Calculations on LiGaTe2 [P3m1] (on the lattice of LiAlTe2) with HSE06 hybrid DFT yield a calculated direct band gap of 0.996 eV. Experimentally, unstrained LiGaTe2 (I-42d) has a band gap of 2.41 eV. With DD-PBE0, we obtain for wurtzite AlAs [P6<sub>3</sub>mc] (-1.2% uniaxial strain along [0001]) a calculated direct band gap of 2.281 eV. Measurements on unstrained AlAs (F-43m) find a smallest direct gap of 3.02 eV (300 K). Calculations on SiGe [P3m1] with B3LYP yield a calculated direct band gap of 1.725 eV. Calculations on w-BN (-4.5% uniaxial strain along [11-20]) with DD-r²SCANH yield a calculated direct band gap of 10.25 eV. Measurements on BN (hexagonal (h-BN), P63/mmc) find a smallest direct gap of 6.45 eV (film, doped, 300 K, photocurrent excitation spectroscopy).